Calculated properties

When Ru₂Ir₃Co₂ (space group C2/m) is calculated with GGA-PBEsol, the V/N is 12.9 Å3/atom. When NbCo₃NiAg (space group R3m) is calculated with r²SCAN (remark: doubtful), the V/N is 12.8 Å3/atom. Experimentally, NaH (Fm-3m) has a volume of 14.53 Å³/atom (diffraction). When NaH (space group Fm3̄m) is calculated with GGA-PBEsol, the V/N is 13.6 Å3/atom. When In₆Sn₇ (space group R3̄m) is calculated with GGA-PBEsol, the V/N is 27.7 Å3/atom. When Hf₃TaS₂Se₆ (space group P2/m) is calculated with r²SCAN+D3(BJ), the V/N is 23.6 Å3/atom. We ran GGA-PBEsol on Zr₂Ir₃In₂ (space group Cm) and found that its V/N is 18.6 Å3/atom. When Hf₃Ir₂CuAl₃ (space group P6̄2m) is calculated with PET-OMat-S (machine-learned potential), the V/N is 16.9 Å3/atom. We ran MACE-MPA-0+D3(BJ) (machine-learned potential) on B2CS (space group I-42d) and found that its V/N is 9.1 Å3/atom. We ran r²SCAN on Co₅Pt₄Ni₄ (space group I4/m) and found that its V/N is 12.3 Å3/atom. We ran HSE on PbS2 (space group Pnnm) and found that its V/N is 28.3 Å3/atom. We ran HSE06+D3 on CoAsO₄ (space group C2/m) and found that its V/N is 10.5 Å3/atom. We ran GGA-PBEsol on PtPdV₆Si₄ (space group Pm) and found that its V/N is 13.2 Å3/atom. In experiments on AsO2 (Pnma), the volume is 13.63 Å³/atom (diffraction). When AsO₂ (space group Pnma) is calculated with r²SCAN+D3(BJ), the V/N is 13.5 Å3/atom. When ZrNi₂Cu (space group I4/mmm) is calculated with MACE-MPA-0 (machine-learned potential), the V/N is 13.8 Å3/atom. When RuAg₂SOF₄ (space group Cm) is calculated with r²SCAN+rVV10, the V/N is 14.2 Å3/atom. When Ag2Zn3Ga2 (space group C2/m) is calculated with r²SCAN, the V/N is 16.1 Å3/atom.